Calculated properties

Within r²SCANh, the rubidium lanthanum oxide RbLaO2 in R-3m is found to have a heat of formation of -2.84 eV per atom. NdCuO2 in R-3m was studied in DFT (r2SCAN), where its density equals 5.78 g/cm³ and its energy above the convex hull of competing phases equals 38 meV per atom. the magnesium gallium aluminum telluride MgGaAlTe4 in I-4 was studied in a calculation of effective masses (r²SCAN on HSE06's structure, without spin-orbit coupling), where its energy separation between the CBM and the opposite-spin conduction band edge equals 0.00 eV, its splitting between the lowest and next conduction bands at the conduction band minimum equals 0.99 eV, its smallest separation ΔE_min to the next band for near-edge hole states equals 0.00 eV, its m_h* along the lightest direction equals 0.91 m_0, its effective hole mass m_h* along the direction of largest mass equals 1.08 m_0 and its absolute VBM offset between spin channels equals 0.00 eV. Within perturbation theory (r²SCAN), Mg3Te2Se in Cmc2_1 (temperature: 600, bands: hse06, carriers: holes, doping: 19) is found to have an ε_∞ used in AMSET of 4.8. barium zinc oxide in P3_121 was studied in Boltzmann equation in r²SCAN, where its off-diagonal fraction κ_OD/κ_L at room temperature (BTE, r2SCAN) equals 9.33 %, its ratio of κ_L in the most conductive direction to that in the least conductive at room temperature (Boltzmann transport, r²SCAN) equals 1.15, its lattice thermal conductivity along the least conductive direction at room temperature (BTE, r2SCAN) equals 2.74 W/mK, its average phonon broadening relative to mode frequency at room temperature from the BTE with the r2SCAN functional equals 3.16 % and its mean phonon thermal conductivity at room temperature calculated with the r2SCAN functional equals 2.9 W/mK. Within r²SCAN with the coupling to phonons, antiperovskite InLa3O is found to have an electronic heat capacity coefficient γ_el (r2SCAN functional) of 7.92 mJ/(mol K²). Within Boltzmann equation in the hybrid HSE06, rhombohedral perovskite lanthanum aluminium oxide is found to have a proportion of lattice thermal conductivity due to interband phonon tunnelling at room temperature (Boltzmann transport, HSE06) of 7.80 %, a κ_L anisotropy (max/min) at room temperature from the HSE06 phonon BTE of 1.29, a phonon thermal conductivity κ_ph in the direction where it is lowest, from the Boltzmann equation with HSE06 at room temperature of 8.38 W/mK, a mean frequency-normalised phonon linewidth at room temperature from HSE06 Boltzmann transport of 2.18 %, a mean phonon thermal conductivity at room temperature from Boltzmann transport with the HSE06 hybrid functional of 9.19 W/mK and a κ_l,avg (HSE06, T = 300 K, grain size 20 nm) of 6.14 W/mK. Measurements on it find a thermal conductivity of 9 W/(m K) (295 K). the copper beryllium gallium selenide CuBeGaSe3 in I-42d (temperature: 300) was studied in Boltzmann equation in r²SCAN, where its directionally averaged lattice thermal conductivity κ_L at room temperature from the r2SCAN phonon BTE equals 8.94 W/mK, its r2SCAN phonon thermal conductivity κ_ph in the direction of poorest heat conduction at room temperature equals 7.37 W/mK, its r2SCAN anisotropy ratio (max/min) of the lattice thermal conductivity κ_L at room temperature equals 1.32, its mean fractional phonon linewidth ⟨Γ/ω⟩ at room temperature from r²SCAN equals 1.2 % and its off-diagonal fraction κ_OD/κ_L at room temperature (BTE, r2SCAN) equals 2.47 %. Within hybrid DFT (HSE06), PbZrO4 in I41/a is found to have a calculated E_gap of 2.97 eV. The (100) face of yttrium silver telluride YAgTe2 in P-42_1m was studied in r²SCAN+rVV10, where its E_surf equals 0.61 J m⁻². Within DFT (r2SCAN), InAgGeSe4 in I-4 is found to have a heat of formation of -0.45 eV per atom. CuBe2GaTe4 in I-42m (temperature: 300) was studied in Boltzmann equation in the hybrid HSE06, where its mean phonon thermal conductivity at room temperature from Boltzmann transport with the HSE06 hybrid functional equals 18.71 W/mK, its phonon thermal conductivity κ_ph in the direction where it is lowest, from the Boltzmann equation with HSE06 at room temperature equals 16.90 W/mK, its κ_L anisotropy (max/min) at room temperature from the HSE06 phonon BTE equals 1.16, its mean frequency-normalised phonon linewidth at room temperature from HSE06 Boltzmann transport equals 0.70 % and its proportion of lattice thermal conductivity due to interband phonon tunnelling at room temperature (Boltzmann transport, HSE06) equals 0.41 %. gamma-orthorhombic elemental boron was studied in hybrid DFT (HSE06), where its calculated E_gap equals 2.21 eV. In the lab, it shows a band gap of 2.1 eV (γ (orthorhombic)). LaMgAl3 in I-4m2 was studied in linear response in r²SCAN, where its λ equals 0.39. Within r²SCAN+rVV10, AlCuSiSe4 in I-4 is found to have a compression modulus of 49 GPa. Within derived from Eliashberg theory (on r²SCAN's linear response, with PBEsol's spin-orbit correction), the titanium tantalum boride TiTa3B8 in P6/mmm is found to have a μ₀H_c(0 K) of 32 mT. the sodium indium telluride NaInTe2 in I4/mcm was studied in G0W0@r²SCAN, with spin-orbit coupling where it matters, at 300 K, where its valence-band density of states mass from G₀W₀ equals 1.32 m_0. AlB2 in P6/mmm was studied in phonons alone in PBEsol, at 300 K, where its electron MFP at room temperature equals 29.0 nm. InGe2Sb in I-42d was studied in Boltzmann equation in r²SCAN+rVV10 (remark: without scattering by electrons; metallic, and in good metals electrons carry most of the heat; the lattice part leaves out scattering by electrons, so may be too high), where its ratio of κ_L in the most conductive direction to that in the least conductive at room temperature (Boltzmann transport, r²SCAN) equals 1.08, its lattice thermal conductivity along the least conductive direction at room temperature (BTE, r2SCAN) equals 16.20 W/mK and its directionally averaged lattice thermal conductivity κ_L at room temperature from the r2SCAN phonon BTE equals 17.03 W/mK. the copper manganese telluride Cu2MnTe3 in P2_1/m was studied in DFT-PBEsol, where its mean spin polarisation of the phonon-limited current equals 6 %, its highest spin polarisation of the phonon-limited conductivity along any direction equals 79 %, its abs(mean current spin polarization), e–ph scattering only equals 6 % and its electron-phonon resistivity at room temperature along the direction of highest conductivity equals 28.78 μΩ-cm. Within DFT (r2SCAN), the barium niobium oxide Ba4Nb2O9 in P-3c1 is found to have a net magnetic moment μ of 0.00 μ_B/atom. Within r²SCAN+rVV10, Ca2Sr2As2O in I4/mmm is found to have an atomic volume of 24.3 A^3/atom. ordered Mg0.5Zn0.5SiP2 in I-4 was studied in r²SCAN+rVV10, where its heat of formation equals -0.44 eV per atom. Within hybrid DFT (HSE06), DyGG garnet (remark: 4f moments left out) is found to have a net magnetic moment μ of 0.00 μ_B/atom. Within r²SCAN-L, Ca2Cu3Ga6 in P-62m is found to have a heat of formation of -0.33 eV per atom. Er4Ni3Ga intermetallic in Pmm2 was studied in DFT (r2SCAN), where its atomic volume equals 19.9 A^3/atom. Within r²SCAN+rVV10, TaBa3Sb3O in Pnma is found to have an atomic volume of 36.2 A^3/atom. Within r²SCAN+U, the copper manganese telluride Cu4MnTe4 in I-42m is found to have a compression modulus of 56 GPa. the silver magnesium indium sulfide AgMg2InS4 in Cm was studied in MPB, on r²SCAN with the gap of HSE06, where its smallest centre-to-centre separation of a waveguide pair at λ = 1310 nm equals 1731 nm. Within DFT (r2SCAN), LiMg3Ga3 in Cmcm is found to have a transport spin polarization (negative if minority spins dominate) of 0.00 %, a lowest intraband plasma frequency over all polarization directions of 4.78 eV, an ω_p (maximum over directions) of 6.61 eV, a ρ_0λ of 14.3 10⁻¹⁶ Ω m², a minimum ρλ over the transport axes of 10.7 10⁻¹⁶ Ω m² and a resistivity scaling figure of merit ρ_0 × λ (worst axis) of 18.0 10⁻¹⁶ Ω m². gallium sesquitelluride in Cc was studied in r²SCAN+rVV10, where its r2SCAN Boltzmann-transport lattice thermal conductivity κ_l along the best-conducting direction at room temperature equals 3.75 W/mK. zircon-type YAsO4 in I41/amd was studied in hybrid DFT (HSE06), where its calculated E_gap equals 6.15 eV.